| Crystal | Symmetry | System | Functional | Remark | Result | experiment |
|---|---|---|---|---|---|---|
| aluminum selenide | Cc | - | hybrid DFT (HSE06) | - | calculated lowest direct bandgap 2.95 eV | band gap 3.1 eV (α, monoclinic) |
| LiNbO2 | P63/mmc | - | hybrid DFT (HSE06) | - | calculated lowest direct bandgap 2.44 eV; calculated Eg^SOC 2.38 eV; ρ_calc 5.81 g/cm³; decomposition energy (negative if stable) -118 meV/atom | - |
| HgIn2Se3 | C2/m | - | hybrid DFT (HSE06) | - | calculated lowest direct bandgap 1.95 eV | - |
| barium tellurite | P2_1/m | - | hybrid DFT (HSE06) | - | calculated lowest direct bandgap 3.89 eV; ρ_calc 5.50 g/cm³; decomposition energy (negative if stable) -28 meV/atom | smallest direct gap 3.8 eV (powder, diffuse reflectance) |
| Li2SnI6 | P-31c | - | hybrid DFT (HSE06) | - | calculated lowest direct bandgap 1.41 eV | - |
| Sm3WO7 | C222_1 | - | hybrid DFT (HSE06) | 4f levels left out | calculated lowest direct bandgap 1.61 eV | - |
| InNbTeO5(TeO3) | Pca2_1 | - | hybrid DFT (HSE06) | - | calculated lowest direct bandgap 3.97 eV | - |
| carbon | Fd-3m | - | hybrid DFT (HSE06) | - | calculated lowest direct bandgap 6.99 eV | smallest direct gap 7.35 eV (diamond) |
| zirconium trisulfide | P2_1/m | - | hybrid DFT (HSE06) | - | calculated lowest direct bandgap 2.06 eV; calculated Eg^SOC 1.92 eV | smallest direct gap 2.57 eV (ZrSe3 type, single crystal, E perpendicular to b, optical absorption), optical gap 2.17 eV (monoclinic, single crystal, optical transmission) |
| CuIn2PSe2 | I-4m2 | - | hybrid DFT (HSE06) | - | calculated lowest direct bandgap 0.82 eV | - |
| CuInGeSe4 | I-4 | - | hybrid DFT (HSE06) | - | calculated lowest direct bandgap 1.58 eV; calculated Eg^SOC 1.49 eV | CuInGeSe4 (tetragonal): band gap 1.26 eV |
| Li2Ti4O9 | P-3c1 | - | hybrid DFT (HSE06) | - | calculated lowest direct bandgap 4.72 eV | - |
| Ba3Ga4O9 | R-3m | - | hybrid DFT (HSE06) | - | calculated lowest direct bandgap 3.84 eV; calculated Eg^SOC 3.77 eV | - |
| Zn2Sn2SbP3 | C2 | - | r²SCAN+rVV10 | - | calculated lowest direct bandgap 0.66 eV | - |
| Ba3Ta2O8 | R-3m | - | hybrid DFT (HSE06) | - | calculated lowest direct bandgap 6.11 eV | - |
| Mg2Ga2Se3S2 | P-3m1 | - | hybrid DFT (HSE06) | - | calculated lowest direct bandgap 1.55 eV; calculated Eg^SOC 1.41 eV | - |
| TeSO4 | Cc | - | hybrid DFT (HSE06) | - | calculated lowest direct bandgap 4.65 eV; ρ_calc 3.97 g/cm³; decomposition energy (negative if stable) 95 meV/atom | - |
| Tl6SeS2 | P31m | - | hybrid DFT (HSE06) | - | calculated lowest direct bandgap 1.59 eV | - |
| Cu2MgIn2S5 | C222 | - | hybrid DFT (HSE06) | - | calculated lowest direct bandgap 1.54 eV; calculated Eg^SOC 1.53 eV | - |
| CaPbTe2 | P4/mmm | - | hybrid DFT (HSE06) | - | calculated lowest direct bandgap 1.40 eV; calculated Eg^SOC 0.36 eV | - |
| Bi3GaO6 | Cmc2_1 | - | hybrid DFT (HSE06) | - | calculated lowest direct bandgap 4.04 eV; calculated Eg^SOC 3.14 eV; ρ_calc 8.34 g/cm³; decomposition energy (negative if stable) 64 meV/atom | - |
| Ca2HfO4 | Pbca | - | hybrid DFT (HSE06) | - | calculated lowest direct bandgap 6.16 eV; calculated Eg^SOC 6.06 eV | - |
| Na3CaTbMo4O16 | P-1 | - | hybrid DFT (HSE06) | 4f levels left out | calculated lowest direct bandgap 5.33 eV | - |
| KInSe2 | I4/mcm | - | hybrid DFT (HSE06) | - | calculated lowest direct bandgap 2.73 eV; calculated Eg^SOC 2.59 eV | KInSe2 (C2/c): optical gap 2.71 eV (at an unstated temperature, from a Tauc plot of absorption, on a film), band gap 2.71 eV (film, UV/visible spectroscopy) |
| N8Te6 | Fm-3m | treated as non-magnetic | r²SCAN+rVV10 | - | calculated lowest direct bandgap 1.60 eV | - |
| Rb4OBr2 | P-62m | - | hybrid DFT (HSE06) | - | calculated lowest direct bandgap 2.64 eV | - |
| spinel Dy2CdS4 | - | - | hybrid DFT (HSE06) | 4f levels left out | calculated lowest direct bandgap 2.02 eV; calculated Eg^SOC 1.97 eV | band gap 2.5 eV (spinel) |
| In2AlN3 | Cmc21 | - | hybrid DFT (HSE06) | - | calculated lowest direct bandgap 1.76 eV; calculated Eg^SOC 1.76 eV | - |
| Lu2B4O9 | P-1 | - | hybrid DFT (HSE06) | - | calculated lowest direct bandgap 7.83 eV | - |
| BaZnAsF | P4/nmm | - | hybrid DFT (HSE06) | - | calculated lowest direct bandgap 1.02 eV; ρ_calc 5.69 g/cm³; decomposition energy (negative if stable) -19 meV/atom | - |
| Ba3Fe2O6 | I4/mmm | - | hybrid DFT (HSE06) | - | calculated lowest direct bandgap 3.18 eV | - |
| Pt(CH5N)2(C5H6ON3)2·4H2O | P-1 | - | hybrid DFT (HSE06) | - | calculated lowest direct bandgap 3.73 eV; calculated Eg^SOC 3.54 eV | - |